[HSE06@PBE] reidite (zirconium orthosilicate) in I4_1/a, (001) face, 7.8-Å-thick slab: theoretical energy band gap = 6.25 eV; vs experimental value: bulk ZrSiO4 (phase not stated): band gap = 6.5 eV
[LDA] 3R-molybdenum ditelluride: theoretical energy band gap = 0.72 eV; vs experimental value: MoTe2 (P63/mmc): band gap = 0.94 eV (room-temperature photoluminescence)